Calculated properties

We ran r2SCAN+rVV10 on Bi₂Ir₃Ta₃ (space group #129) and found that its formation energy is -0.28 eV/atom.
As measured, HfAl (Cmcm) has a formation enthalpy of -79.79 kJ/mol (direct synthesis calorimetry). We ran r2SCAN meta-GGA on CrB-type HfAl (space group Cmcm) and found that its formation energy is -0.45 eV/atom.
When GaGeBi₂ (space group #164) is calculated with r2SCAN+rVV10, the formation energy is 0.06 eV/atom.
When ZrAu₂PtO₅ (space group #2) is calculated with r2SCAN meta-GGA, the formation energy is -1.39 eV/atom.
When OsFe₅SrO₁₁ (space group #164) is calculated with r2SCAN+U, the formation energy is -1.80 eV/atom.
We ran r2SCAN meta-GGA on CrYLaO₆ (space group #7) and found that its formation energy is -3.00 eV/atom.
We ran r2SCAN meta-GGA on SrSn2O5 (space group P212121) and found that its formation energy is -2.19 eV/atom.
We ran r2SCAN meta-GGA on GaCoGe (space group #129) and found that its formation energy is -0.14 eV/atom.